Benchmark for FeVO4·H2O (P-1)

Density: calculated: r²SCAN+U 3.28 g/cm³; PBE 3.16 g/cm³ | lab: 3.28 g/cm³ (schubnelite)
Volume: calculated: r²SCAN+U 10.62 Å³/atom; PBE 11.02 Å³/atom | lab: 10.54 Å³/atom (diffraction)